compound	symmetry	case	functional	remark	result	measured
AgAl2Cu	No. 187	(0001) plane strained biaxially by -1.5%	PET-MAD-S 1.6 (machine-learned potential)	-	V/N 15 Å³/atom	-
Rb5Cl3Br2	Immm	-	optB88-vdW	doubtful	hole eff. mass (directional harmonic avg.) 1.984 mₑ	-
H6Mg2Os	No. 225	(111) plane strained biaxially by -1.5%	PBEsol	without LO-TO splitting	highest phonon wavenumber at q = 0 (without LO–TO splitting) 2109 cm⁻¹	-
greenockite (CdS)	-	-	PBEsol	-	theoretical E_gap 1.0 eV	band gap = 2.53 eV (298 K)
CoF11LiTi2	No. 12	-	PBE+U	-	formation energy from the elements -3.4 eV per atom	-
AlAs2Ga	No. 8	-0.75% [100] uniaxial strain	HSE06@PBE	-	theoretical E_gap 1.8 eV	-
HfO6Pb2Zr	No. 123	-	LDA	-	theoretical lowest direct band-gap energy E_dir 2.309 eV	-
CrHO2	No. 87	-	r2SCAN	-	formation energy from the elements -1.8 eV per atom	Cr2O3(H2O) (phase not stated): formation enthalpy = -360 kcal/mol, or -1.95 eV/atom (298 K)
AlBP2	No. 164	-	PBE+D3(BJ)	-	length of lattice vector a 3.252 angstrom; lattice constant c 13.12 angstrom; density 2.758 g/cm³; average nearest-neighbor distance 2.090 angstrom	-
MoTa	No. 65	-	PBE	-	incompressibility 226 GPa	-
Ba2LaO6Ru	No. 2	-	WC	-	largest on-site spin moment 1.861 μB	ordered moment = 1.96 μB (powder, for Ru, neutron diffraction)
CuGaO2	No. 156	-	PBE+D3	doubtful: it includes the strain energy of another functional's geometry	formation energy from the elements -1.0 eV per atom	-
Al2F9Sc	No. 123	same cell size and shape as GaAl2F9	PBEsol	doubtful	theoretical E_gap 6.1 eV	-
GeO4Sn	No. 88	-	optB88-vdW	-	conduction-band effective mass 0.14 mₑ	-
CuAlCl4	P2/m	-1.2% uniaxial strain along [100]	LDA	doubtful: it includes the strain energy of another functional's geometry	ΔE vs. the undeformed cell -0.553 meV atom⁻¹	-
BaCaHf2O6	P4/mmm	-	PBEsol	without LO-TO splitting	highest phonon wavenumber at q = 0 (without LO–TO splitting) 816 cm⁻¹	-